monoclinic V₂Ni₂O₇ (space group C2/c) by HSEsol (remark: not the ground state) → computed band gap 3.29 eV
monoclinic Ga₂Al₂As₃Bi (space group Cm) by r2SCAN meta-GGA → computed band gap 0.00 eV
trigonal Ga₂BaGe₂ (space group P3̄m1), (101̄1)-oriented surface, thickness t = 10.0 Å by EV93 → computed band gap 0.00 eV
Zn3CoF8 (space group C2/m) by r2SCAN meta-GGA → computed band gap 1.95 eV
tetragonal Zn₄Ni₅Ir (space group P4/mmm), (110)-oriented surface, thickness t = 7.4 Å by TM → computed band gap 0.00 eV
TaIrGe (space group F-43m), (110) surface, 6.3 Å film by HSE12s → computed band gap 0.00 eV [observed: bulk TaIrGe (cubic half-Heusler (LiAlSi-type), F-43m): band gap 1.64 eV (ceramic, 300 K, UV-vis diffuse reflectance)]
monoclinic Ga₃Ir₂La₂ (space group C2/m) by HISS+SOC → computed band gap 0.00 eV
Ir3Co (space group I4/mmm), (100) surface, 5.6 Å film by DFT (PBEsol) (remark: doubtful) → computed band gap 0.00 eV
CdI2-type HfSe₂, sheet, 1 layer thick by PBE0@PBE → computed band gap 2.12 eV [observed: bulk HfSe2 (P-3m1): band gap 1.1 eV]
orthorhombic CuGdO₃ (space group Pnma), (100)-oriented surface, thickness t = 12.5 Å by HSE06 hybrid DFT → computed band gap 1.47 eV
hexagonal GaHf₄AsN₂ (space group P6̄m2) by DFT-LDA → computed band gap 0.00 eV
IrCoZn6 (space group Pmm2) by DFT (PBEsol) → computed band gap 0.00 eV
Ba4CaF10 (space group I4/m) by HSE06 hybrid DFT → computed band gap 8.69 eV
thortveitite-type Sc2Ge2O7 (space group C2/m), (110) surface, 10.3 Å film by r2SCAN meta-GGA → computed band gap 4.82 eV
InCrS3 (space group Cmc21) by r2SCAN meta-GGA → computed band gap 1.11 eV
tetragonal ZnCu₂Br₄ (space group P4̄2m) by r2SCAN meta-GGA → computed band gap 1.51 eV
tetragonal InAg₅Sr (space group I4̄m2), (100)-oriented surface, thickness t = 7.2 Å by r2SCAN meta-GGA → computed band gap 0.00 eV
tetragonal SnPtRuSc (space group I4̄m2) by vdW-DF3-opt1 → computed band gap 0.00 eV
monoclinic ZrCu₂Tl₂S₄ (space group C2/m), (010)-oriented surface, thickness t = 5.6 Å by HSE06 hybrid DFT → computed band gap 2.11 eV
monoclinic MoTaSe₄ (space group Pm) by r2SCAN+D3(BJ) → computed band gap 0.00 eV
Cd2Zn2S3Se (space group R3m) by DFT-LDA → computed band gap 1.10 eV
tetragonal GaZn₄Ca₅ (space group P4/mmm) by HSE06 hybrid DFT → computed band gap 0.00 eV
CaPtP (space group P-6m2) by HISS → computed band gap 0.00 eV
Sr2CaAu (space group Pnma), (100) surface, 11.9 Å film by MS-PBEl → computed band gap 0.00 eV